{"compound": "silver tetrachloroaurate", "space_group": "C2/m", "system": "ε_[001] = +4.5%, uniaxial", "method": "PET-OMAD-S+D3(BJ) (machine-learned potential)", "volume [Å³ per atom]": 24.2, "lab value": "unstrained AgAuCl4 (C2/c): volume 24.88 Å³/atom (diffraction)"}